Computed values

crystal	space group	case	theory	result	experiment
triclinic Co3Fe4P6O24	P-1	-	r2SCAN+U	density 3.93 g/cm³; decomposition energy (negative if stable) -15 meV atom⁻¹	-
rock-salt ZnO	Fm-3m	interstitial N	r2SCAN, against HSE06's band edges	donor transition level below the conduction band minimum 1.00 eV; energy of the defect's acceptor level (E_VBM = 0) 2.14 eV; trap depth of the deepest defect level, relative to the nearest band edge 1.00 eV	-
monoclinic In15Pb8SbO40	Cm	-	DFT-r2SCAN	ΔHf -1.46 eV per atom	-
monoclinic Cu5(NH3)4(CN)6	P21/c	-	r2SCAN+rVV10	atomic volume 10.4 Å³ per atom	volume 11.46 Å³/atom (295 K, diffraction)
monoclinic CdCu2SiSe2S2	C2	-	the study of doping limits (r2SCAN, against HSE06's band edges)	EC − EF at the n-type doping limit 0.92 eV; p-type dopability limit above the valence band edge 0.12 eV; max(n-type doping limit below CBM, p-type doping limit above VBM) 0.92 eV	-
Sc3MgAu4	R-3m	-	DFT-r2SCAN	specific surface energy of the easiest face in its most favourable termination 1.03 J/m2; WF of the most easily formed facet in its most stable termination 3.64 eV	-
tetragonal CaB2C2	I4/mcm	-	r2SCAN+rVV10	atomic volume 10.5 Å³ per atom	-
rhombohedral GaPt3B	R32	-	DFT-r2SCAN	calculated energy gap 0.00 eV	-